Computed values

orthorhombic Ti2MoWGe4Si4 (space group #21) by PET-MAD-S 1.6 (machine-learned potential) => bulk modulus 156 GPa
TlIn3H4Te4 (space group P1) by r2SCAN+D3(BJ) => formation energy -0.2 eV per atom
Hf3Se4Te2 (space group C2/m), -4.5% biaxial strain in the (100) plane, other dimensions held by rVV10 => density of states within about 0.2 eV of the Fermi level 0.203 states/eV per atom, energy relative to the unstrained cell 34.82 meV/atom, mean in-plane stress, positive in tension -4.924 GPa
AlB2-type vanadium diboride by LDA => volume 7 Å³ per atom [experiment: volume = 7.82 Å³/atom (diffraction)]
orthorhombic NbSi2 (niobium disilicide) (space group #63) by CHGNet 0.3.0 (machine-learned potential) (remark: without LO-TO splitting) => highest zone-center phonon frequency 387 cm⁻¹
CaMg2Se3 (space group Immm) by LDA => calculated smallest direct gap 1.988 eV
rhombohedral La2TiTe (space group #166), lattice fixed to that of La2IrTe by PBEsol+SOC => net magnetic moment 0.5 μB per atom
hexagonal ScRh3B2 (space group #191), +3% shear deformation between [0001] and [1-100] by r2SCAN => lowest optical phonon at the zone centre (negative if imaginary) -26.68 cm⁻¹
tetragonal Ca2Y4Pt5Au (space group #139) by revTPSS (remark: doubtful: it includes the strain energy of another functional's geometry) => formation energy -1.0 eV per atom
Ag2SeI4 (space group I4/m) by WC (remark: doubtful: it includes the strain energy of another functional's geometry) => formation energy -0.2 eV per atom
orthorhombic Rb2Na2MgZn3As4 (space group #42), under 1.5 GPa pressure by PET-OMat-S+D3(BJ) (machine-learned potential) => volume 23 Å³ per atom
monoclinic SrLi2GeS2Se2 (space group #5), under biaxial strain of +1% in the (001) plane by HSE06 => calculated band gap 2.6 eV